Simulation summary

We ran TM on trigonal Pb2Mg3SnS6 [P3m1, #156] and found that its volume is 21 Å³/atom.

When fluorite-type bismuth dioxide is calculated with MACE-MPA-0 (machine-learned potential), the volume is 14 Å³/atom. Experiment gives BiO2 (P21/m) a volume of 23.80 Å³/atom (298 K, diffraction).

When cubic HgMoF6 [Fm-3m, #225] is calculated with vdW-DF2, the formation energy is -2.3 eV/atom.

When trigonal SrCu2GeSb2 [P-3m1, #164] ((0001)-plane biaxial strain: +2%) is calculated with DFT-r2SCAN, the lattice constant a is 4.615 Å, the lattice constant c is 7.503 Å, the density is 6.369 g/cm³, the mean distance to the nearest neighbour is 2.862 Å, the shortest distance from Sr to its first shell of neighbours is 3.355 Å and the longest distance from Sr to its first shell of neighbours is 3.759 Å.

When tetragonal BaSr2Ca3 [P4/mmm, #123] ((100)-plane biaxial strain: +2%, cell clamped out of plane) is calculated with DFT-HSE06, the density of states within about 0.2 eV of the Fermi level is 1.219 states/eV per atom, the energy relative to the unstrained cell is 3.153 meV/atom and the mean in-plane stress, positive in tension is 0.434 GPa.

When a 2D slab of As5P is calculated with DFT-PBEsol (remark: doubtful), the electron affinity is 3.9 eV.

When tetragonal MoPd8 [I4/mmm, #139] ((001)-plane biaxial strain: +0.75%) is calculated with DFT-r2SCAN, the strain normal to the (001) plane is -0.997 %.

When rhombohedral KAg2BiCl6 [R-3, #148] is calculated with WC, the calculated smallest direct gap is 2.863 eV.

We ran DFT-r2SCAN on monoclinic YBiC3N6 [Cm, #8] and found that its calculated smallest direct gap is 2.699 eV.

We ran PBEsol+D3(BJ) on carbon tetrafluoride phase II (at 1 GPa) and found that its volume is 11 Å³/atom. Measurements on CF4 (C2/c) at ambient pressure find a volume of 13.32 Å³/atom (diffraction).

We ran DFT-HSE06 on trigonal Hf2NbSe3Te3 [P3m1, #156] ((0001)-plane biaxial strain: +2%) and found that its density of states within about 0.2 eV of the Fermi level is 0.309 states/eV per atom.

When orthorhombic TiNb5NiPt [Pmm2, #25] ((100)-plane biaxial strain: +1.5%) is calculated with MACE-MPA-0 (machine-learned potential), the energy relative to the unstrained cell is 8.144 meV/atom and the mean in-plane stress, positive in tension is 5.025 GPa.

We ran TM on tetragonal Ca2Pd3AgSn4 [P-4m2, #115] (remark: doubtful: the k-mesh, or the interpolation on it, may be too coarse) and found that its density of states within about 0.2 eV of the Fermi level is 0.448 states/eV per atom.

We ran mBJ on tetragonal Li2ZnGeTe4 [I-42m, #121] and found that its calculated smallest direct gap is 1.191 eV.

When orthorhombic MgCo2AsP [Fmm2, #42] (I4mm ordering) is calculated with PBEsol+DMFT, the largest lasting moment of a d shell in the paramagnet is 0.210 μB, the largest instantaneous moment of a d shell is 1.356 μB and the mass enhancement of the quasiparticles is 1.371.

We ran TPSS on cubic ordered Hf0.5Ti0.5Br3 [Fm-3m, #225] (remark: not the ground state) and found that its density of states within about 0.2 eV of the Fermi level is 0.622 states/eV per atom, its spin polarisation near the Fermi level is 99.88 % and its largest spin moment on one atom is 1.473 μB.